## MgZnBe2Te4 (I-4), start: r²SCAN
G₀W₀@r2SCAN results
minimum direct band gap Eg (G0W0 on r2SCAN): 3.39 eV
smallest vertical gap minus band gap by single-shot GW on r2SCAN orbitals: 0.00 eV

## Cd3Si2I6F8 (P-3), start: r²SCAN
G₀W₀@r2SCAN results
minimum direct band gap Eg (G0W0 on r2SCAN): 4.56 eV
smallest vertical gap minus band gap by single-shot GW on r2SCAN orbitals: 0.21 eV

## MgHfN2 (I41/amd), start: r²SCAN
G₀W₀@r2SCAN results
minimum direct band gap Eg (G0W0 on r2SCAN): 1.94 eV
smallest vertical gap minus band gap by single-shot GW on r2SCAN orbitals: 0.00 eV

## scheelite-type ScVO4 (I41/a)
G₀W₀@r2SCAN results
minimum direct band gap Eg (G0W0 on r2SCAN): 4.11 eV
smallest vertical gap minus band gap by single-shot GW on r2SCAN orbitals: 0.00 eV
observed: ScVO4 (I41/amd): optical gap 3.49 eV (77 K, lowest band of the luminescence excitation spectrum)